Simulation summary

We ran DFT-r2SCAN on AlGa2BP4 (space group No. 38) (uniaxially strained by -4.5% along [010]) (remark: doubtful) and found that its static k value is 10.9.
When ilmenite-type ZnGeO3 (space group R-3) (+1.5% biaxial strain in the (11-20) plane) is calculated with DFT-r2SCAN, the static k value is 15.3.
We ran DFT-r2SCAN on Ba2MgF6 (space group I4/mmm) (+0.75% biaxial strain in the (001) plane) and found that its static k value is 13.1.
When Sc2In3Ga3N8 (space group P3m1) is calculated with DFT-PBEsol (remark: doubtful), the static k value is 13.1.
We ran DFT-r2SCAN on ThLiNS (space group No. 166) (same cell size and shape as LiThNSe) and found that its static k value is 19.5.
We ran DFT-PBEsol on Ac2SeSBr2 (space group P-4m2) (+1.5% biaxial strain in the (001) plane, other dimensions held) and found that its static k value is 14.4.
When MgSr2P2 (space group No. 36) is calculated with DFT-r2SCAN, the static k value is 13.8.
We ran r2SCAN+D3(BJ)-ATM on MgRbN3O6 (space group No. 146) and found that its static k value is 6.5.
Measurements on unstrained TaLiO3 (R3c) find a static permittivity of 44 (single crystal). When ferroelectric TaLiO3 (space group No. 161) (+0.8% biaxial strain parallel to (10-10)) is calculated with DFT-r2SCAN, the static k value is 37.7.
In experiments on ZnS (F-43m), the static permittivity is 8.9 (300 K, oscillator fit to infrared reflectivity). We ran DFT-r2SCAN on ZnS (space group No. 156) and found that its static k value is 8.5.
We ran DFT-PBEsol on Mg2SeTe (space group No. 122) and found that its static k value is 7.8.
We ran DFT-r2SCAN on AlAgS2 (space group No. 166) and found that its static k value is 9.4.
We ran DFT-r2SCAN on OsNaCsO4 (space group No. 82) and found that its static k value is 4.4.
We ran DFT-r2SCAN on CsRbNa2Ti2O6 (space group Amm2) and found that its static k value is 10.4.
We ran DFT-r2SCAN on Zn2CdMgBa2Se6 (space group No. 12) (+1.6% (010) biaxial strain, out-of-plane dimension fixed) and found that its static k value is 16.3.
We ran DFT-r2SCAN on NbGaBa2O6 (space group No. 225) (-3% biaxial strain parallel to (111)) and found that its static k value is 25.0.
We ran DFT-PBEsol on InGa2Al3P6 (space group P3m1) (remark: doubtful) and found that its static k value is 11.7.
When RbK3AuICl2 (space group Pm) is calculated with DFT-r2SCAN, the static k value is 5.6.
We ran DFT-PBEsol on Ca2CdAsSb (space group Cmc21) (remark: doubtful) and found that its static k value is 18.9.
We ran DFT-r2SCAN on Al2SSe2 (space group No. 9) (+1% biaxial strain parallel to (010)) and found that its static k value is 8.1.
When Ti2SiGeO8 (space group No. 119) is calculated with DFT-r2SCAN, the static k value is 32.5.
Experiment gives unstrained CdS (P63mc) a static permittivity of 9.02 (300 K, for shear acoustic mode). When wurtzite CdS (space group P63mc) (+1% uniaxial strain along [0001]) is calculated with DFT-PBEsol (remark: doubtful), the static k value is 9.7.
When Rb4SiCN4 (space group No. 12) (same cell size and shape as K4SiCN4) is calculated with DFT-r2SCAN, the static k value is 6.3.
When RbCsGeBr4 (space group No. 107) is calculated with DFT-PBEsol (remark: doubtful: two programs disagree under PBEsol), the static k value is 29.9.